Simulation summary

## intermetallic HfTiCu(001) slab in P4/nmm, thickness t = 10.6 Å
r2SCAN+D3(BJ)-ATM results
surface energy: 2.84 J/m2

## intermetallic NbWMo3(110) slab in I4mm, thickness t = 6.7 Å
r2SCAN+SOC results
remark: doubtful: it includes the strain energy of another functional's geometry
surface energy: 3.13 J/m2

## Mg2GeO4 in Fd-3m, Sn substituting for Ge, 1 in 8
r2SCAN+D3(BJ)-ATM results
substitution energy: 0.68 eV

## intermetallic TaPt2Ni(100) slab in Pmmn, thickness t = 8.8 Å
SG4 results
density of states within about 0.2 eV of the Fermi level: 0.629 states/eV per atom

## Ru4RhAl5 in P4/mmm, (110) surface, 8.4 Å film
HSE12s+SOC results
work function: 4.83 eV

## intermetallic Ta3Ag2 in Fmmm
GGA-PBEsol results
remark: doubtful: it relaxed to a cell whose proportions differ from the given one's by over 8%
volume: 17.2 Å³/atom

## intermetallic RuPtZnAl in F-43m, neutral Al antisite on the Ru site, 32-site supercell, all Δμ = 0 relative to the elemental phases
HSE results
remark: doubtful: it includes the strain energy of another functional's geometry
formation energy: 0.55 eV

## MoSi2-type Ti2Pd, Au-for-Pd substitution, 1 in every 9 substituted
r²SCAN results
density of states within about 0.4 eV of the Fermi level: 0.714 states/eV per atom

## intermetallic Ni3Cu(110) slab in P4/mmm, thickness t = 7.0 Å
HSE results
remark: doubtful: the run may have ended in a false, metastable or unconverged electronic or spin state
net magnetic moment: 0.66 μB/atom

## Ca2MgSbBi in Cmc2_1
r2SCAN+SOC results
remark: doubtful: it includes the strain energy of another functional's geometry
formation energy: -0.97 eV/atom

## Ru2CoNi2Al5 in P4/mmm, Mo substituting for Ru, 1 in 8
GAM results
remark: doubtful: it includes the strain energy of another functional's geometry
substitution energy: 1.72 eV

## ZrP in R3m, Sb substituting for P (site 2 of 2), 1 in 14
HSE results
substitution energy: 2.83 eV

## intermetallic NbNiSn in F-43m, neutral Ni monovacancy, supercell of 24 atoms
HISS results
density of states within about 0.4 eV of the Fermi level: 0.374 states/eV per atom

## magnesium manganese fluoride (MgMn2F6) in R-3, (0001) surface plane, thickness t = 20.3 Å
GGA-PBEsol results
net magnetic moment: 1.11 μB/atom

## Zn3STeSe in Cc
PET-MAD-S 1.6 (machine-learned potential) results
bulk modulus: 59 GPa

## gold silver germanide (Au6Ag2Ge) in Cmmm, neutral Au antisite on the Ag site, 27-site supercell, all Δμ = 0 relative to the elemental phases
GGA-PBEsol results
remark: doubtful: the cells may differ in a second way, such as a distortion that only some of them made, so their differences needn't come from the stated change
formation energy: 0.06 eV

## ordered Mg1.5Zn0.5In(110) slab in P4/mmm, thickness t = 4.4 Å
r²SCAN results
density of states within about 0.2 eV of the Fermi level: 0.512 states/eV per atom

## In2GeSiO7 in Cm, Ti-for-In substitution, 1 in every 6 substituted
r²SCAN results
lattice constant a: 6.706 Å
lattice constant b: 8.643 Å
lattice constant c: 4.800 Å
mean distance from the doped site to its 6 nearest neighbours: 2.059 Å
change in volume per atom: -1.205 %

## magnesium lanthanum iridium silicide (MgLaIrSi2) in I-4m2
N12 results
volume: 17.8 Å³/atom

## lithium strontium arsenide (LiSrAs) in Pnma, (010) surface plane, thickness t = 11.2 Å
sX-LDA results
remark: doubtful: it includes the strain energy of another functional's geometry
surface energy: 0.81 J/m2

## intermetallic ZrBi(001) slab in P2_13, thickness t = 5.8 Å
r2SCAN+rVV10+SOC results
work function: 4.38 eV

## Sc8P3S4O in R-3m, B-for-S substitution (site 1 of 2), 1 in every 8 substituted
HSE results
substitution energy: 2.10 eV

## Ca3SiO in Imma, S-for-O substitution, 1 in every 6 substituted
PBE0 results
calculated widest gap near the Fermi level: 1.373 eV
calculated gap between filled and empty levels: 1.373 eV
measured: undoped Ca3SiO (Imma): band gap 0.87 eV (powder, diffuse reflectance)

## In2Ga2AsSb3 in Pm, Te-for-Sb substitution (site 3 of 3), 1 in every 12 substituted
r²SCAN results
lattice constant a: 7.239 Å
lattice constant b: 4.430 Å
lattice constant c: 7.615 Å
mean distance from the doped site to its 4 nearest neighbours: 2.840 Å
change in volume per atom: 0.846 %

## ordered Ba0.5Ca0.5(100) slab in P4/nmm, thickness t = 11.7 Å
HSE12s results
remark: doubtful: it includes the strain energy of another functional's geometry
surface energy: 0.38 J/m2

## intermetallic VRh4Pt4(110) slab in I4/mmm, thickness t = 11.5 Å
GGA-PBEsol results
work function: 5.28 eV

## Hf4FePt in P4/mcc, (101) surface, 8.3 Å film
r²SCAN results
surface energy: 2.00 J/m2

## scandium cobalt telluride (Sc5Co2Te) in Fmmm, Bi-for-Sc substitution (4-fold site), 1 in every 20 substituted
GGA-PBEsol results
substitution energy: -0.38 eV

## Cs4CuAgNb2S8 in F222
PET-OMat-S (machine-learned potential) results
formation energy: -1.09 eV/atom

## galena (PbS) in Fm-3m, I substituting for S, 1 in 16
HSE results
calculated widest gap near the Fermi level: 0.821 eV
calculated gap between filled and empty levels: 0.000 eV
measured: undoped PbS (cubic, Fm-3m): band gap 0.41 eV (298 K)

## ordered In0.75Ga0.25Sb in I-42m, Pb-for-Ga substitution, 1 in every 4 substituted
BEEF-vdW results
calculated gap between filled and empty levels: 0.000 eV

## intermetallic Ca2AuGa(010) slab in Amm2, thickness t = 8.2 Å
PET-OMAD-S (machine-learned potential) results
surface energy: 0.68 J/m2